DFT results

orthorhombic ordered W0.25Mo0.75Te2 (Pmm2), -0.5% uniaxial strain along [100] | HSE06@PBE | computed band gap: 1.1 eV
orthorhombic Ga2In2SeTe3 (Fmm2), -1.5% biaxial strain in the (100) plane | HSE | computed smallest direct gap: 0.817 eV
trigonal Ru2W (P-3m1), on the lattice of WMo2 | RPBE | density of states within about 0.2 eV of the Fermi level: 1.008 states/eV per atom | mean Fermi velocity: 3.445 10⁵ m/s
trigonal ordered Ga0.75Al0.25N (P3m1), +2% biaxial strain in the (0001) plane | GFN1-xTB (tight binding) | volume: 13 Å³/atom
fcc Ir (Fm-3m) | revTPSS | volume: 14 Å³/atom; vs experiment: volume 14.15 Å³/atom (diffraction)
TiNbMoSi6 (P2), +0.75% biaxial strain in the (001) plane | MACE-MPA-0 (machine-learned potential) | energy relative to the unstrained cell: 2.469 meV/atom | mean in-plane stress, positive in tension: 3.694 GPa
MgZn2HgSe4 (Pmm2), +1% biaxial strain in the (001) plane | GGA-PBE | computed band gap: 0.7 eV
trigonal ordered Cd0.5Zn0.5O (P3m1), +2% uniaxial strain along [0001] | GGA-PBEsol | volume: 14 Å³/atom
Hf2Si2CGe3 (Amm2) | PET-OMat-S (machine-learned potential) | volume: 20 Å³/atom
4H-ZnS, +1.6% biaxial strain in the (10-10) plane, other dimensions held | HSE06@PBE | computed smallest direct gap: 3.240 eV; vs experiment: unstrained ZnS (4H, P63mc): band gap 3.85 eV
hexagonal ordered Mo0.5W0.5Se2 (P-6m2) | PBE+D3(BJ) | volume: 20 Å³/atom
GaAl3As4 (Pm), +1.5% shear strain between [001] and [100] | PBEsol+D3(BJ) | hole mass (harmonic mean over directions): 0.203 m_e
rhombohedral ordered Sn0.5Ge0.25Si0.25 (R3m), -3% uniaxial strain along [0001] | PET-OMAD-S (machine-learned potential) | volume: 27 Å³/atom
Ti3Ta2NbC6 (P3m1) | GGA-PBE (remark: doubtful: it includes the strain energy of another functional's geometry) | formation energy: -0.8 eV/atom
ideal β-cristobalite GeO2, -2% biaxial strain in the (110) plane | PET-OMat-S (machine-learned potential) | volume: 21 Å³/atom; vs experiment: unstrained GeO2 (P42/mnm): volume 9.26 Å³/atom (diffraction)
trigonal GaBaGeH (P3m1), +3% biaxial strain in the (11-20) plane | GGA-PBE (remark: doubtful) | mean distance to the nearest neighbour: 2.185 Å | shortest distance from Ga to its first shell of neighbours: 1.767 Å | longest distance from Ga to its first shell of neighbours: 1.767 Å
tetragonal Bi2OSeCl2 (P-4m2) | r²SCAN+D3(BJ) | mean electron effective mass: 0.29 m_e
2H delafossite InCuO2, +2% uniaxial strain along [0001] | GGA-PBEsol | energy relative to the unstrained cell: 4.090 meV/atom | uniaxial stress, positive in tension: 4.956 GPa
hexagonal SnSc2PdO6 (P-6m2) | MACE-MPA-0 (machine-learned potential) (remark: without LO-TO splitting) | highest zone-center phonon frequency: 646 cm-1
Tl8C4Te2SeS (R3m), +2% biaxial strain in the (11-20) plane | r²SCAN | energy relative to the unstrained cell: 4.551 meV/atom | mean in-plane stress, positive in tension: 1.454 GPa
orthorhombic RhRu (Cmmm) | PET-OMat-S (machine-learned potential) | formation energy: 0.4 eV/atom
Sc3AlO6 (R3) | GGA-PBEsol | formation energy: -3.4 eV/atom
rhombohedral ordered ZnSe0.2Te0.8 (R3m) | r²SCAN | volume: 27 Å³/atom
hexagonal BiAg2Au (P-6m2) | GGA-PBEsol (remark: without LO-TO splitting) | highest zone-center phonon frequency: 155 cm-1